Co6 Ge6 Hf1 (P6/mmm) by r2SCAN → volume per atom 13 Å³/atom
InGa6As6Sb (R3m), at 4 GPa by LDA → volume per atom 22 Å³/atom
Ag2 Fe2 Se6 Ti1 (P-31m) by MACE-MPA-0 (machine-learned potential) (remark: doubtful: it relaxed to a cell whose proportions differ from the given one's by over 8%) → volume per atom 21 Å³/atom
B-Ta2O5, +0.75% axial strain in the [100] direction by PBEsol → volume per atom 12 Å³/atom [experiment: unstrained Ta2O5 (Pmmm): volume 12.73 Å³/atom (diffraction)]
Fe7 Sn1 (I4/mmm), -1% axial strain in the [001] direction by PBEsol → volume per atom 12 Å³/atom
Cu1 Gd1 S1 Te1 (R-3m), +0.5% axial strain in the [0001] direction by PBEsol → volume per atom 23 Å³/atom
Bi1 Er1 Zr1 (P4/nmm), pressure: 4.5 GPa by PBEsol → volume per atom 25 Å³/atom
Ir2 Si2 Sr1 (I4/mmm), +3% axial strain in the [100] direction by vdW-DF-C09 → volume per atom 18 Å³/atom
Hg2 Pb1 Te3 (P-3m1), pressure: 1 GPa by HSE06 → volume per atom 29 Å³/atom
Hf3 O1 Si1 (Cmcm), pressure: 4.5 GPa by PET-MAD-S 1.6 (machine-learned potential) → volume per atom 15 Å³/atom
Ga2 La1 Mg1 Ni2 (P-3m1), +2.4% (0001) biaxial strain by r2SCAN → volume per atom 19 Å³/atom
Cu1 Ru8 (I4/mmm) by r2SCAN → volume per atom 13 Å³/atom
B2 Cr1 (R-3m), -1.2% (10-10) biaxial strain by PBEsol → volume per atom 8 Å³/atom [experiment: unstrained B2 Cr1 (P6/mmm): volume 7.82 Å³/atom (diffraction)]
Au (Cmcm) by HSE06 (remark: doubtful) → volume per atom 18 Å³/atom [experiment: Au (Fm-3m): volume 16.88 Å³/atom (293 K, diffraction)]
S1 Se1 Ti1 (Pc) by PBEsol → volume per atom 26 Å³/atom
N7 Nb2 Ti3 V2 (R3m), +2.25% (0001) biaxial strain by PET-MAD-S 1.6 (machine-learned potential) → volume per atom 10 Å³/atom
K1 O1 S2 V2 (P4/mmm), +1.6% (001) biaxial strain by PET-OMat-S (machine-learned potential) → volume per atom 20 Å³/atom
Ag1 O5 Te2 (C2/c), +0.8% (001) biaxial strain by rev-vdW-DF2 → volume per atom 15 Å³/atom
H6 La1 Na1 Ru1 (F-43m) by WC → volume per atom 10 Å³/atom
Hf1 S1 Se3 Sn1 (Pm) by rev-vdW-DF2 → volume per atom 26 Å³/atom
F6 Lu1 W1 (Fm-3m) by WC → volume per atom 18 Å³/atom
Lu2 Mg5 Pr1 (I4/mmm) by PET-OMat-S (machine-learned potential) → volume per atom 26 Å³/atom
Au2 In1 (C2/m) by PBEsol → volume per atom 19 Å³/atom
ordered Hg0.2Cd0.8S0.6Se0.4 (Imm2) by PET-MAD-S 1.6 (machine-learned potential) → volume per atom 27 Å³/atom